Computed values

formula; space group; measured; functional; remark; result
defect chalcopyrite HgIn₂Te₄; -; a = 6.186, c = 12.37 Å (defect chalcopyrite, 298 K, structure assignment uncertain); revTPSS; -; "lattice parameter a 6.312 angstrom; unit-cell parameter c 12.498 angstrom"
alpha-lithium iridate; -; bulk modulus = 106 GPa (single crystal, synchrotron single-crystal XRD to 3.8 GPa); AM05, Reuss's bound, as under hydrostatic pressure; -; bulk modulus 119 GPa
rock-salt CsF; Fm-3m; bulk modulus = 25 GPa (295 K, average of room-temperature measurements in Landolt-Börnstein); BLYP; -; bulk modulus 19 GPa
Hf2SnC MAX phase; P63/mmc; a = 3.32, c = 14.388 Å; BLYP; -; "lattice parameter a 3.398 angstrom; unit-cell parameter c 14.605 angstrom"
Ni2TiAl; Fm-3m; a = 5.87 Å; r2SCAN; -; lattice parameter a 5.858 angstrom
sodium chloride; -; NaCl (Fm-3m): highest zone-centre phonon = 164 cm⁻¹ (film, far-infrared transmission); BLYP; without LO-TO splitting; maximum zone-center phonon frequency (no LO-TO splitting) 138 1/cm
zirconium triselenide; No. 11; a = 5.411, b = 3.749, c = 9.44 Å (on the paper's own axes); optB88-vdW; -; "lattice parameter a 5.467 angstrom; unit-cell parameter b 3.775 angstrom; unit-cell parameter c 9.545 angstrom; ∠(a, c) 97.30 degrees"
L12-ordered CoPt₃; -; volume = 14.06 Å³/atom (diffraction); revPBE; -; volume 14.9 Å³ per atom